Calculated properties

DFT-r2SCAN predicts that neutral V_P in PtPBr [P3m1, no. 156] (27-atom cell, from the pure elements) (remark: doubtful: it includes the strain energy of another functional's geometry) has a formation energy of 2.2 eV.

DFT-PBEsol predicts that a (110) slab of ordered Mg0.5Hg0.5S [P4/mmm, no. 123] (8.1 Å film) (remark: doubtful) has a density of states within about 0.2 eV of the Fermi level of 0.122 states/eV per atom.

DFT-r2SCAN predicts that GeSi2 [Imm2] has a lattice constant a of 3.899 Å, a lattice constant b of 11.68 Å and a lattice constant c of 5.503 Å.

PBE0 predicts that chalcopyrite ZnSiAs2 [I-42d] has a calculated band gap of 2.3 eV. When it is measured, the band gap is 1.74 eV (experimental pseudodirect gap quoted from Landolt-Börnstein).

HSE06@PBE predicts that Li16Nb2N8O [R-3, no. 148] has a calculated widest gap near the Fermi level of 4.549 eV and a calculated gap between filled and empty levels of 4.549 eV.

DFT (LDA) gives PbSn4Se5 [I4/mmm, no. 139] (remark: without LO-TO splitting) a highest zone-center phonon of 145 cm⁻¹.

DFT-PBE predicts that a (100) slab of Cd3SSe2 [I-4m2, no. 119] (6.5 Å film) has an electron affinity of 4.2 eV.

HSE06@PBE gives a sheet of CdCl2 an electron affinity of 3.5 eV.

PET-MAD-S 1.6 (machine-learned potential) predicts that La4BiSb [I4mm] has a volume of 33 Å³ per atom.

HSE06@PBE gives the (010) surface of RbAlO2 [Pna21] (8.0 Å film) an electron affinity of 1.5 eV.

rev-vdW-DF2 predicts that a (111) slab of cubic strontium fluoride (16.9 Å film) has a calculated smallest direct gap of 6.285 eV.

DFT-PBE predicts that the (110) surface of MoOS [F-43m] (9.8 Å film) has a calculated band gap of 0.0 eV.

DFT-PBE gives a (110) slab of ordered Hf0.5Ti0.5N [P4/mmm, no. 123] (8.8 Å film) a mean distance to the nearest neighbour of 2.109 Å, a distance between the film's outermost nuclei of 6.750 Å and a shortest distance between two atoms of 1.993 Å.

DFT-PBEsol gives the (100) surface of CaNi2Ge2 [I4/mmm] (4.0 Å film) a work function of 4.0 eV.

DFT-PBE gives KLiBiNbO6 [R3, no. 146] a formation energy of -1.8 eV per atom.

HSE06@PBE gives a (100) slab of ordered Ge0.5Si0.5O2 [P-42_1m, no. 113] (4.4 Å film) a calculated band gap of 5.6 eV.

AM05 predicts that Zr substituting for Hf in HfOs [R-3m] (under +2% of biaxial strain in the (111) plane, 1 in 16) (remark: doubtful: it includes the strain energy of another functional's geometry) has a substitution energy of 0.2 eV.

PW91 predicts that Bi substituting for Sn in SnSiO4 [Cmmm] (1 in 8) (remark: doubtful: the moment doesn't fit the electron count, so bands are partly filled on this k-mesh) has a net spin moment of the cell of 0.600 μB and a largest spin moment on one atom of 0.115 μB.

DFT-HSE06 gives a (10-10) slab of wurtzite indium antimonide (4.0 Å film) an ionization energy of 5.2 eV. In the lab, InSb (F-43m) shows an ionisation energy of 4.8 eV (sum of gap and electron affinity).

DFT (LDA) gives the (010) surface of Ti4CN3 [C2/m] (4.5 Å film) (remark: doubtful) a density of states within about 0.2 eV of the Fermi level of 0.405 states/eV per atom.

DFT-r2SCAN gives a (100) slab of Si5C [I-4m2, no. 119] (7.1 Å film, hydrogen-capped) an electron affinity of 3.8 eV.

DFT-PBEsol predicts that Co3IrGa12 [Amm2, no. 38] has a mean distance from Co to its 8 nearest neighbours of 2.406 Å.

DFT-PBEsol gives HgZnSSe [P3m1] a lattice constant a of 4.023 Å and a lattice constant c of 6.788 Å.

HSE03 gives Sn3CdSeTe3 [Pmmm, no. 47] a calculated band gap of 0.0 eV.